Calculated properties

CoInO3 (P63/mmc, #194) by GGA-PBE -> atomic volume 11.5 Å³/atom
MoSe4V (P-6m2, #187), -0.75% isotropic strain within the (0001) plane by rev-vdW-DF2 -> ε⊥ (normal to the (0001) plane) 0.327 %
InSbTe3, sheet, on the lattice of BiSbTe3 by GGA-PBEsol -> electron work function 5.21 eV
CdHg5S6 (C2, #5) by GGA-PBE -> enthalpy of formation -0.23 eV/atom
Cr2Li4Sc5 (Pbam, #55) by GGA-PBE -> total magnetic moment per atom 0.45 μB/atom
tetragonal RuTa, +1% isotropic strain within the (110) plane by GGA-PBEsol -> electronic density of states near the Fermi level (within about 0.2 eV) 0.986 states/eV per atom, average Fermi velocity 5.014 10⁵ m/s, energy difference ΔE with respect to the unstrained lattice 2.586 meV/atom, average in-plane normal stress (+ tensile, − compressive) 2.986 GPa
R-niobia, -1% isotropic strain within the (001) plane by GGA-PBE (remark: doubtful: the pseudopotential, basis or grid may have caused an error) -> atomic volume 14.1 Å³/atom; vs observed: unstrained Nb2O5 (C2/m): volume = 14.64 Å³/atom (diffraction)
SSeTi (P3m1, #156) by r2SCAN+rVV10 -> atomic volume 20.7 Å³/atom
AsGa4InSb4 (R3m, #160) by GGA-PBE -> atomic volume 30.0 Å³/atom
Zr3TiO8 (P-4m2) by GGA-PBEsol -> calculated bandgap energy 2.34 eV
SrRuO3 (I4/mcm), at 5 GPa by r2SCAN+rVV10 (remark: doubtful: it includes the strain energy of another functional's geometry) -> enthalpy with the Cmcm phase taken as zero -79.30 meV/atom
AgAl6AuHf4 (C2/m, #12), +2% isotropic strain within the (001) plane by GGA-PBEsol (remark: doubtful: the average over energy may be far from the value at the Fermi level itself, and can even change the other way) -> electronic density of states near the Fermi level (within about 0.4 eV) 0.661 states/eV per atom
GeSnTe2 (C2/m, #12), ordered variant in R-3m by MACE-MPA-0 (machine-learned potential) -> relative energy vs. C2 ordering -1.127 meV/atom
N8Si5Zr (I-4, #82) by GGA-PBE (remark: doubtful) -> electron band mass 0.44 m0
SrLaGaO4 (I4mm), on the lattice of SrLaAlO4 by r2SCAN+rVV10 -> calculated Eg^dir 3.945 eV
Fe3Mo5Zr4 (C2/m, #12), [010] axis strained uniaxially by +1% by EAM (force field) -> atomic volume 16.5 Å³/atom
MoS2Se2Ta, 2D form by GGA-PBEsol -> lattice parameter a 3.291 Å, cell parameter along the b axis 5.699 Å, mean distance to the closest neighbouring atom 2.451 Å, thickness excluding van der Waals radii 3.312 Å, min. Ta–1NN distance 2.435 Å, maximum distance from Ta to its first-shell neighbors 2.583 Å
InN5Sc4 (R-3m, #166), +2.4% biaxial strain in (0001), no Poisson relaxation by GGA-PBE -> mean distance to the closest neighbouring atom 2.304 Å, min. In–1NN distance 2.364 Å, maximum distance from In to its first-shell neighbors 2.364 Å
InN (F-43m) by GGA-PBEsol -> lattice parameter a 4.980 Å, density ρ 6.930 g/cm^3, mean distance to the closest neighbouring atom 2.156 Å, min. N–1NN distance 2.156 Å, maximum distance from N to its first-shell neighbors 2.156 Å; vs observed: a = 4.98 Å (3C, 298 K), density = 6.97 g/cm³ (cubic, X-ray)
BiKO6TaY (P4mm, #99) by AM05 -> hole effective mass (harmonic mean over directions) 1.522 m0
YIn4N5 (I4/m), +0.75% biaxial strain in the (001) plane by GFN1-xTB (tight binding) (remark: doubtful: the cell isn't fully relaxed) -> atomic volume 7.6 Å³/atom
hexagonal cesium magnesium trichloride (P63/mmc, #194), [0001] axis strained uniaxially by +1.5% by HSE03 -> calculated Eg^dir 6.155 eV; vs observed: unstrained CsMgCl3 (P63/mmc): band gap = 8.5 eV
AlB3Ga2Sb6 (P3m1, #156) by PBE+D3(BJ) -> atomic volume 20.5 Å³/atom
elpasolite BiF6KRb2 by r²SCAN -> electron band mass 2.56 m0